| compound | space group | case | lab value | theory | remark | result |
|---|---|---|---|---|---|---|
| HfCoNiSi₂ | Cmme | - | - | LDA | doubtful: it includes the strain energy of another functional's geometry | energy of formation -0.84 eV/atom |
| Ba3Sn2O7 | I4/mmm | - | - | mBJ | doubtful | hole mass (harmonic mean over directions) 1.843 m_e |
| ThBi₂ | P4/nmm | at 4 GPa | - | r²SCAN+SOC | - | density of states within about 0.2 eV of the Fermi level 0.384 states/eV per atom |
| SiGe₂N₄ | I-42d | -0.5% biaxial strain in the (001) plane | - | WC | - | energy relative to the unstrained cell 0.409 meV/atom; mean in-plane stress, positive in tension -1.201 GPa |
| MgTiHg₆ | P-6m2 | - | - | PET-OMat-S (machine-learned potential) | without LO-TO splitting | top optical phonon 181 cm-1 |
| barium oxide | P4/nmm | - | BaO (Fm-3m): band gap = 4.2 eV (single crystal) | HSE06@PBE | - | computed band gap 4.92 eV |
| BaPbZr2O6 | P4/mmm | -3% uniaxial strain along [110] | - | PBEsol | - | mean electron mass 0.46 m_e |
| half-Heusler ScPtSb | - | - | - | PBE | - | bulk modulus 113 GPa |
| In₂Ga₂Se₃Te | P3m1 | +1.5% biaxial strain in the (0001) plane | - | PBE+D3(BJ) | - | strain normal to the (0001) plane -1.045 % |
| PdCrO₂ | C2/m | -3% uniaxial strain along [010] | - | PET-OMat-S (machine-learned potential) | doubtful: it relaxed to a cell whose proportions differ from the given one's by over 8% | volume 11.7 Å³/atom |
| Al₂NAs | P3m1 | - | - | PBE+D3(BJ) | doubtful: it relaxed to a cell whose proportions differ from the given one's by over 8% | volume 14.2 Å³/atom |
| LiBeAs | P4/nmm | +2.25% biaxial strain in the (110) plane | - | PBE | - | computed smallest direct gap 1.299 eV |
| ordered Ge₀.₁₂₅Si₀.₈₇₅ | C2/m | -1.5% biaxial strain in the (010) plane | - | r2SCAN | - | volume 19.9 Å³/atom |
| Sr₂SbTaO₆ | I4/m | - | - | PBE | - | volume 14.7 Å³/atom |
| Ti₂TaCo₆Al₃ | Pmm2 | +1.5% biaxial strain in the (001) plane | - | MACE-MPA-0 (machine-learned potential) | - | volume 12.9 Å³/atom |
| ZrGeTe₄ | Cmc2₁ | - | volume = 29.04 Å³/atom (150 K, diffraction) | rev-vdW-DF2 | - | volume 29.6 Å³/atom |